Compound & Space group & Case & experiment & Theory & Remark & Maximum zone-center phonon frequency (no LO-TO splitting) [cm⁻¹] \\
\hline
NiWO4 & P2/c & +3% biaxial strain in the (100) plane, other dimensions held & unstrained NiWO4 (wolframite, monoclinic, P2/c): highest zone-centre phonon = 891 cm⁻¹ (powder, Raman) & DFT-HSE06 & not the ground state; without LO-TO splitting & 884 \\